When a neutral Ga-on-N antisite (next to 1 B) in Ga2BN3 in Imm2 (30-atom cell, from the pure elements) is calculated with WC (remark: doubtful: it includes the strain energy of another functional's geometry), the defect formation enthalpy ΔHf is 7.45 eV.
We ran LDA on MgYPd2 in P4/mmm (remark: doubtful: it includes the strain energy of another functional's geometry) and found that its formation enthalpy is -0.77 eV atom⁻¹.
We ran HSE06 on SrZnO2 in P3121 and found that its elastic stiffness constant C44 is 35.47 GPa, its polycrystalline Poisson's ratio ν (Hill average) is 0.346, its isotropic aggregate VP is 5.384 km s⁻¹, its vt (polycrystal) is 2.610 km s⁻¹ and its Debye temperature from elastic constants is 352.2 K.
When a substitutional Zn impurity at the Sn site in CaPd2Sn in P63/mmc (substitution level 1/8) is calculated with PBEsol, the electronic density of states near the Fermi level (within about 0.4 eV) is 0.487 states/eV per atom.
When the (001) surface of CrSi2 in Fddd (10.5 Å thin film) is calculated with PBEsol, the total magnetic moment per atom is 0.27 μ_B/atom.
When MgCdZn6S8 in P-42m is calculated with r2SCAN+rVV10, the computed widest DOS gap near the Fermi level EF is 2.590 eV and the computed HOMO-LUMO energy gap ΔEHL is 2.590 eV.
We ran PBEsol on the (100) surface of Ti2Ni2Sn in P42/mnm (6.7 Å thin film) and found that its surface energy σ is 2.11 J/m2.
We ran HSE06 on Ba2SnSiS6 in C2 and found that its formation enthalpy is -1.31 eV atom⁻¹.
We ran HSE06 on the (10-11) surface of BaV2F6 in P-31m (14.3 Å film) (remark: not the ground state) and found that its computed electronic band gap is 2.64 eV.
We ran LDA on a substitutional Ta impurity at the Sn site in NiAs-type AuSn (substitution level 1/16) and found that its electronic density of states near the Fermi level (within about 0.4 eV) is 0.435 states/eV per atom.
We ran HSE06 on MgInAl in P4/nmm and found that its electronic density of states near the Fermi level (within about 0.2 eV) is 0.448 states/eV per atom.
We ran HSE06 on a neutral Co vacancy in CoMoP2 in P63/mmc (32-atom cell) and found that its electronic density of states near the Fermi level (within about 0.4 eV) is 0.270 states/eV per atom.
We ran r2SCAN+D3(BJ) on the (11-20) surface of Y2CF2 in P-3m1 (5.4 Å film) and found that its EA is 2.24 eV.
When Nb2MoRu in P4/mmm is calculated with MS2, the electronic density of states near the Fermi level (within about 0.4 eV) is 0.503 states/eV per atom.
We ran DD-RSH-CAM on BiGaO3 in P-1 and found that its computed widest DOS gap near the Fermi level EF is 5.255 eV and its computed HOMO-LUMO energy gap ΔEHL is 5.255 eV.
We ran r2SCAN on neutral antisite Mg on the Nb sublattice in MgNbRuIr in F-43m (supercell of 32 atoms) and found that its mean outward relaxation of the nearest neighbours around the defect is 0.041 angstrom and its maximum change in position of a host atom is 0.043 angstrom.
When the (10-11) surface of Sr2P in R-3m (11.2 Å thin film) is calculated with MS-B86bl, the computed electronic band gap is 0.00 eV.
When ordered Sn0.5Si0.5O2 in Cmmm is calculated with HSE06@PBE, the computed electronic band gap is 4.13 eV.
We ran PBEsol on delta-TiCu in P4/mmm and found that its V/N is 13.7 Å^3/atom. In experiments on TiCu (P4/mmm), the volume is 14.08 Å³/atom (diffraction).
We ran PET-MAD-S 1.6 (machine-learned potential) on Ru2IrCuAl2 in P4/mmm and found that its G_Hill is 99.81 GPa, its VRH-averaged elastic modulus E is 258.8 GPa, its elastic stiffness constant C11 is 310.0 GPa, its elastic stiffness constant C12 is 165.5 GPa, its elastic stiffness constant C13 is 170.4 GPa and its elastic stiffness constant C33 is 277.3 GPa.
When SrPd2Bi in R-3m is calculated with HISS (remark: doubtful), the electronic density of states near the Fermi level (within about 0.4 eV) is 0.343 states/eV per atom.
We ran LDA on a neutral Sc-site vacancy in MgSc2Br6 in C2/m (27-atom supercell, elemental reference states) (remark: doubtful: it includes the strain energy of another functional's geometry) and found that its defect formation enthalpy ΔHf is 1.03 eV.
We ran PBEsol on Heusler NbCo2Al in Fm-3m and found that its lattice parameter a is 5.895 angstrom. In the lab, it shows a = 5.946 Å (L2_1 (Heusler)).
When TiIrAu in C2/m is calculated with PBEsol, the formation enthalpy is -0.56 eV atom⁻¹.